{"formula": "TiNbOs2", "sg": "No. 225", "xc": "DFT-PBE", "density [g/cm3]": 13.94, "ΔE vs. competing phases [meV per atom]": 45, "E_coh per atom [eV per atom]": 7.69, "density of states at the Fermi energy [per eV per atom]": 0.83}
{"formula": "Cs2AgCoCl6", "sg": "Fm-3m", "xc": "r2SCAN+rVV10", "volume per atom [Å3/atom]": 24.7}
{"formula": "Cs5SeI3", "sg": "No. 193", "xc": "DFT-HSE06", "calculated smallest valence-to-conduction band separation at the same k-point [eV]": 2.21}
{"formula": "FeGeO3", "sg": "P-1", "xc": "DFT-r2SCAN", "volume per atom [Å3/atom]": 10.0, "observed": "FeGeO3 (C2/c): volume = 11.36 Å³/atom (diffraction)"}